DFT results

Within DFT (PBE), CuO in P6222 is found to have a volume of 10 Å³/atom. As measured, CuO (C2/c) has a volume of 10.11 Å³/atom (diffraction).
Lu6RuTe2 in P-62m was studied in DFT (PBE), where its volume equals 25 Å³/atom.